We ran PET-OMAD-S (machine-learned potential) on HfZr2GeO8 (C2/m) and found that its cell volume per atom is 11.8 A^3/atom.
When Ag2CuPt5 (I4/mmm) is calculated with rVV10, the cell volume per atom is 16.2 A^3/atom.
We ran r2SCAN+D3(BJ) on solid hydrogen peroxide (HO) (P41212) and found that its cell volume per atom is 7.4 A^3/atom. Experimentally, it has a volume of 8.24 Å³/atom (diffraction).
When zinc-blende MgSe (F-43m) is calculated with r²SCAN, the cell volume per atom is 26.3 A^3/atom.
We ran AM05 on WNi3 (P63/mmc) and found that its cell volume per atom is 11.5 A^3/atom.
When AgLuZn (P-62m) is calculated with HISS, the cell volume per atom is 20.2 A^3/atom.
We ran GGA-PBEsol on ZrTiSi (I4/mmm) and found that its cell volume per atom is 17.1 A^3/atom.
We ran HSE06+D3(BJ) on HgAsP (P3m1) and found that its cell volume per atom is 23.6 A^3/atom.